tetragonal lead titanate | DFT (PBEsol) | c33 51.28 GPa | c44 55.56 GPa | polycrystalline Poisson's ratio ν (Hill average) 0.261 | polycrystalline longitudinal sound velocity 4.213 km s⁻¹ | polycrystalline shear wave velocity 2.394 km s⁻¹ | Debye temperature from elastic constants 340.3 K; vs lab value: C33 = 105 GPa (single crystal, Brillouin scattering), C44 = 71 GPa (single crystal, Brillouin scattering), Poisson's ratio = 0.2 (perovskite, ceramic, approximate), Debye temperature = 337 K (polycrystal, calorimetric, specific heat)
quartz (silica) in No. 154 | DFT (PBE) | c33 106.3 GPa | c44 56.52 GPa | polycrystalline Poisson's ratio ν (Hill average) 0.125 | polycrystalline longitudinal sound velocity 6.165 km s⁻¹ | polycrystalline shear wave velocity 4.036 km s⁻¹ | Debye temperature from elastic constants 563.4 K; vs lab value: C33 = 105.9 GPa (α quartz, single crystal), C44 = 57.8 GPa (α (trigonal), single crystal, 298 K), Poisson's ratio = 0.077 (quartz, single crystal, isotropic average), longitudinal speed of sound = 5900 m/s (quartz), transverse speed of sound = 4.09 km/s (295 K, Voigt-Reuss-Hill average of measured elastic constants), Debye temperature = 602 K (hexagonal, from elastic constants, from elastic data)
HfZrC2 in P4/mmm | DFT (PBE) | c33 480.0 GPa | c44 161.4 GPa | polycrystalline Poisson's ratio ν (Hill average) 0.201 | polycrystalline longitudinal sound velocity 6.927 km s⁻¹ | polycrystalline shear wave velocity 4.238 km s⁻¹ | Debye temperature from elastic constants 595.4 K
AlP (aluminum phosphide) in No. 186, on the lattice of AlAs | RPBE+D3 | c33 127.6 GPa | c44 37.67 GPa
2H-CuScO2 in P63/mmc | DFT (PBE) | c33 358.0 GPa | c44 21.00 GPa | polycrystalline Poisson's ratio ν (Hill average) 0.346 | polycrystalline longitudinal sound velocity 6.651 km s⁻¹ | polycrystalline shear wave velocity 3.228 km s⁻¹ | Debye temperature from elastic constants 459.1 K
Na3BiO4 in No. 121 | DFT (PBE) | c33 48.97 GPa | c44 24.24 GPa | polycrystalline Poisson's ratio ν (Hill average) 0.340 | polycrystalline longitudinal sound velocity 3.822 km s⁻¹ | polycrystalline shear wave velocity 1.881 km s⁻¹ | Debye temperature from elastic constants 241.6 K
BP (boron phosphide) in No. 187 | r2SCAN+rVV10 | c33 25.59 GPa | c44 5.06 GPa | polycrystalline Poisson's ratio ν (Hill average) 0.231; vs lab value: BP (F-43m): Poisson's ratio = 0.19
Li2PbNP in P4/mmm, on the lattice of Li2PbNAs | RPBE | c33 97.85 GPa | c44 18.20 GPa
ordered MgSn0.5Si0.5O3 in No. 146 | PBE+D3(BJ) | c33 259.4 GPa | c44 80.51 GPa | polycrystalline Poisson's ratio ν (Hill average) 0.257 | polycrystalline longitudinal sound velocity 7.794 km s⁻¹ | polycrystalline shear wave velocity 4.460 km s⁻¹ | Debye temperature from elastic constants 683.4 K
Zr2Co2BiSb in No. 160 | DFT (PBE) | c33 202.9 GPa | c44 80.46 GPa
ordered W0.5Mo0.5Te2 in No. 187 | rev-vdW-DF2 | c33 46.94 GPa | c44 20.89 GPa | polycrystalline Poisson's ratio ν (Hill average) 0.185
GaAlP2 in P3m1 | DFT (PBE) | c33 172.2 GPa | c44 39.21 GPa | polycrystalline Poisson's ratio ν (Hill average) 0.249 | H_V (empirical estimate) 7.241 GPa | polycrystalline longitudinal sound velocity 6.745 km s⁻¹ | polycrystalline shear wave velocity 3.898 km s⁻¹
NaNbS2 in P63/mmc, on the lattice of NaNbSe2 | DFT (PBE) | c33 73.79 GPa | c44 16.92 GPa
ZrWSe2S2 in No. 156 | GFN1-xTB (tight binding) (remark: doubtful: it relaxed to a cell whose proportions differ from the given one's by over 8%) | c33 73.97 GPa | c44 8.75 GPa
ordered Cd0.5Zn0.5S in No. 156, on the lattice of CdZnSe2 | PBE+D3 | c33 77.50 GPa | c44 19.50 GPa
KMgBi in P4/nmm | DFT (PBEsol) | c33 33.53 GPa | c44 9.98 GPa | polycrystalline Poisson's ratio ν (Hill average) 0.243 | polycrystalline longitudinal sound velocity 2.955 km s⁻¹ | polycrystalline shear wave velocity 1.722 km s⁻¹ | Debye temperature from elastic constants 177.5 K; vs lab value: Debye temperature = 212 K (single crystal, calorimetric, T^3 term of heat capacity)